Q: What does GGA-PBE give for Ti3VSi4 [#47] (-3% (010) biaxial strain)?
A: The mean atomic volume is 13.8 A^3/atom.

Task: estimate the LAK result for In4NPAs2 [#160] (remark: doubtful: it includes the strain energy of another functional's geometry).
Answer: formation energy -0.21 eV atom⁻¹

Q: What does r²SCAN+D3(BJ)-ATM give for trigonal Te [P3121]?
A: The effective mass of electrons is 0.07 m0.
Experiment gives it an electron mass of 0.08 m_e (density-of-states).

Task: estimate the GGA-PBE result for rock-salt VN [Fm-3m].
Answer: Poisson's ratio (Hill) 0.282, polycrystalline longitudinal sound velocity 9.277 km/s, polycrystalline transverse sound velocity 5.115 km/s and elastic-constant Debye temperature T_D 823.8 K
Experimentally, it has a Debye temperature of 420 K (B1, calorimetric, computed per mole of metal atoms only, low-temperature specific heat). Experimentally, VN (Fm-3m) has a Poisson's ratio of 0.256 (film, VRH average of measured elastic constants).

Q: What does SCAN give for ReTe2 [#205] (remark: doubtful)?
A: The electronic density of states near the Fermi level (within about 0.4 eV) is 0.971 states/eV per atom.

Q: What does GGA-PBE give for Dy2TbCoAu2 [P21/m]?
A: The mean atomic volume is 22.6 A^3/atom.

Q: What does LAK give for YPt2InP [#129] (under 5 GPa pressure)?
A: The electronic density of states near the Fermi level (within about 0.2 eV) is 0.538 states/eV per atom.

Q: What does GGA-PBEsol give for Ba2LaAg5S6 [#12] (+2.4% (001) biaxial strain)?
A: The mean atomic volume is 23.6 A^3/atom.
As measured, unstrained Ba2LaAg5S6 (C2/m) has a volume of 23.47 Å³/atom (diffraction).

Task: estimate the PET-OMAD-S+D3(BJ) (machine-learned potential) result for rhombohedral Bi2Se3 [R-3m].
Answer: bulk modulus B 48 GPa
Measurements on Bi2Se3 (R-3m) find a bulk modulus of 32.9 GPa (powder, equation-of-state fit).

Q: What does GGA-PBE give for SnO2 [#154] (under 16 GPa pressure)?
A: The mean atomic volume is 11.5 A^3/atom.
In experiments on SnO2 (P42/mnm) at ambient pressure, the volume is 11.92 Å³/atom (diffraction).

Task: estimate the WC result for ZrNbTa2Si4 [#47] (under 3 GPa pressure).
Answer: calculated E_gap 0.00 eV

Task: estimate the rSCAN result for LaFe3Si2 [#191].
Answer: mean atomic volume 15.4 A^3/atom

Task: estimate the GGA-PBEsol result for WMoN2 [Pmm2] (+1.5% uniaxial strain along [010]).
Answer: min. optical phonon freq. at Γ (imag. as negative) 92.59 cm-1

Task: estimate the PET-MAD-S 1.6 (machine-learned potential) result for InGa4AlSb6 [#156] (remark: without LO-TO splitting).
Answer: highest Γ-point phonon frequency 320 cm-1

Q: What does AM05 give for Tl2SnGeCl6 [#6]?
A: The formation energy is -1.09 eV atom⁻¹.

Task: estimate the r²SCAN result for ScLuAl2O6 [P21/c].
Answer: calculated E_gap 3.70 eV

Task: estimate the PET-OMat-S (machine-learned potential) result for PbCdSeTe [#160] (remark: without LO-TO splitting).
Answer: highest Γ-point phonon frequency 127 cm-1

Q: What does GGA-PBE give for BaCaRu2O6 [#123] (cell parameters taken from BaCaZr2O6)?
A: The magnetic moment is 0.48 μ_B/atom.

Task: estimate the GGA-PBEsol result for Co4MgPb [#187] (under 10 GPa pressure).
Answer: mean atomic volume 12.6 A^3/atom

Task: estimate the GGA-PBEsol result for Li2VSe2 [P-4m2] (spins alternating (001) planes).
Answer: mean atomic volume 20.5 A^3/atom

Task: estimate the GGA-PBE result for Li2NbOsO6 [R3] (-1.6% biaxial strain in the (0001) plane).
Answer: cell length a 5.085 Å, c lattice constant 13.90 Å, ρ 6.289 g/cm^3, avg. NN distance r_NN 1.960 Å, min. Nb–1NN distance 1.959 Å and distance from Nb to its farthest first-shell neighbor 2.022 Å

Task: estimate the r²SCAN+rVV10 result for NbW2MoTe8 [P-6m2].
Answer: ρ 8.368 g/cm^3, avg. NN distance r_NN 2.742 Å, cell length a 3.575 Å, c lattice constant 28.27 Å and mean distance between the tellurium site and the 3 closest atoms 2.742 Å

Q: What does LDA give for CsCaI2Br [Pmmm] (+1% biaxial strain in the (001) plane)?
A: The mean atomic volume is 37.8 A^3/atom.

Q: What does GGA-PBEsol give for Co4NiSi10 [#71] (-0.8% (001) biaxial strain)?
A: The mean atomic volume is 12.5 A^3/atom.

Task: estimate the PET-OMat-S (machine-learned potential) result for BaCaVO4 [#107].
Answer: mean atomic volume 14.5 A^3/atom

Q: What does PET-OMat-S (machine-learned potential) give for Fe2CoNi [Fm-3m] (at 6 GPa)?
A: The mean atomic volume is 10.8 A^3/atom.

Q: What does PET-OMat-S (machine-learned potential) give for WV7N8 [#164]?
A: The Voigt–Reuss–Hill shear modulus is 238.1 GPa, the Hill Young's modulus E_H is 574.4 GPa, the Poisson's ratio (Hill) is 0.206, the polycrystalline longitudinal sound velocity is 9.218 km/s, the polycrystalline transverse sound velocity is 5.610 km/s and the elastic-constant Debye temperature T_D is 888.7 K.

Q: What does LDA give for ordered Ga0.5Al0.5P [#160] (-1.5% (0001) biaxial strain)?
A: The mean atomic volume is 19.8 A^3/atom.

Q: What does GGA-PBEsol give for In5Cl9 [#167]?
A: The effective mass of electrons is 0.54 m0.

Q: What does GGA-PBE give for MgZnSSe [#156]?
A: The effective mass of electrons is 0.18 m0.

Q: What does LDA give for Cs2HgF4 [#139] (+1.5% (001) biaxial strain)?
A: The min. optical phonon freq. at Γ (imag. as negative) is 37.42 cm-1 and the direction-averaged optical dielectric constant is 2.858.

Task: estimate the MACE-MPA-0 (machine-learned potential) result for WC-type NbN [P-6m2] (-2.4% biaxial strain in the (0001) plane, other dimensions held).
Answer: min. optical phonon freq. at Γ (imag. as negative) 556.8 cm-1